Calculated properties

| crystal | symmetry | case | lab value | theory | result |
|---|---|---|---|---|---|
| rock-salt LiCl | Fm-3m | +2.4% biaxial strain in the (110) plane | unstrained LiCl (rock salt, Fm-3m): density 2.068 g/cm³ (295 K, X-ray density) | PBEsol | ρ_calc 2.097 g cm⁻³; mean distance to the closest neighbouring atom 2.546 Å; minimum distance from Li to its nearest neighbors 2.546 Å; longest Li–X distance (X = first-shell neighbor) 2.591 Å; strain component in the direction normal to (110) -1.214 % |
| Mn5Pt3Ni2 | P4/mmm | - | - | PBEsol | ρ_calc 12.14 g cm⁻³; mean distance to the closest neighbouring atom 2.584 Å; cell parameter a 2.852 Å; c 16.43 Å; ⟨dNN⟩ (Mn site, 12-fold coordination) 2.687 Å |
| CdHgTe2 | R3m | - | - | PBEsol | ρ_calc 6.899 g cm⁻³; mean distance to the closest neighbouring atom 2.808 Å; cell parameter a 4.593 Å; c 22.46 Å; ⟨dNN⟩ (Te site, 4-fold coordination) 2.811 Å |
| Ba3ZrNb2O9 | P4/mmm | - | - | PBEsol | ρ_calc 6.647 g cm⁻³; mean distance to the closest neighbouring atom 2.213 Å; cell parameter a 4.107 Å; c 12.34 Å; ⟨dNN⟩ (Nb site, 6-fold coordination) 2.045 Å |
| aluminium niobate (AlNbO4) | P-4m2 | - | - | r²SCAN | ρ_calc 5.183 g cm⁻³; mean distance to the closest neighbouring atom 1.896 Å; cell parameter a 3.379 Å; c 5.159 Å; ⟨dNN⟩ (Al site, 4-fold coordination) 1.896 Å |
| HfSi5Ge6 | Cm | - | - | r²SCAN | ρ_calc 4.955 g cm⁻³; mean distance to the closest neighbouring atom 2.408 Å; cell parameter a 17.64 Å; b 3.943 Å; c 7.616 Å; interaxial angle β in the conventional cell 107.3 deg |
| MgHgO2 | Cm | - | - | PBE | ρ_calc 7.112 g cm⁻³; mean distance to the closest neighbouring atom 2.054 Å; cell parameter a 5.930 Å; b 3.424 Å; c 5.907 Å; interaxial angle β in the conventional cell 90.01 deg |
| MgIrAs2 | R3m | - | - | PBE | ρ_calc 6.351 g cm⁻³; mean distance to the closest neighbouring atom 2.425 Å; cell parameter a 4.065 Å; c 20.09 Å; first-shell ⟨d⟩ at the As site 2.475 Å |
| TiPtNi2Si4 | Pm | - | - | PBEsol | ρ_calc 7.224 g cm⁻³; mean distance to the closest neighbouring atom 2.322 Å; cell parameter a 5.308 Å; b 3.534 Å; c 5.792 Å; interaxial angle β in the conventional cell 90.85 deg |
| barium tin oxide (BaSnO3) | P6_3/mmc | - | BaSnO3 (Pm-3m): density 7.24 g/cm³ | PBE | ρ_calc 5.938 g cm⁻³; mean distance to the closest neighbouring atom 2.291 Å; cell parameter a 5.970 Å; c 5.509 Å; ⟨dNN⟩ (Sn site, 6-fold coordination) 2.117 Å |
| TmAg2B2C | I4/mmm | - | - | PBE | ρ_calc 8.249 g cm⁻³; mean distance to the closest neighbouring atom 1.970 Å; cell parameter a 3.810 Å; c 11.60 Å; ⟨dNN⟩ (Ag site, 4-fold coordination) 2.400 Å |
| tungsten(VI) oxide (WO3) | Pm-3m | - | a = 3.772 Å (powder); WO3 (P21/c): density 7.16 g/cm³ (specific gravity) | PBEsol | ρ_calc 6.970 g cm⁻³; mean distance to the closest neighbouring atom 1.904 Å; cell parameter a 3.808 Å; shortest interatomic distance involving W 1.904 Å |
| tungsten dioxide (WO2) | R3m | - | WO2 (P21/c): density 11.05 g/cm³ | rVV10 | ρ_calc 10.21 g cm⁻³; mean distance to the closest neighbouring atom 2.066 Å; cell parameter a 2.859 Å; c 14.88 Å; ⟨dNN⟩ (O site, 3-fold coordination) 2.066 Å |
| PdIn | Pm-3m | -2% uniaxial strain along [110] | - | PBEsol | ρ_calc 10.81 g cm⁻³; mean distance to the closest neighbouring atom 2.789 Å; minimum distance from In to its nearest neighbors 2.789 Å; longest In–X distance (X = first-shell neighbor) 2.822 Å; mean strain normal to the load axis 0.801 % |
| PbSnHfZrO6 | F-43m | - | - | PBEsol | ρ_calc 8.218 g cm⁻³; mean distance to the closest neighbouring atom 2.224 Å; cell parameter a 8.238 Å; ⟨dNN⟩ (Zr site, 6-fold coordination) 2.069 Å |
| Ta2Mo2Se7Te | Pm | - | - | PBE+D3(BJ) | ρ_calc 8.096 g cm⁻³; mean distance to the closest neighbouring atom 2.573 Å; cell parameter a 5.854 Å; b 3.339 Å; c 12.95 Å; interaxial angle β in the conventional cell 90.13 deg |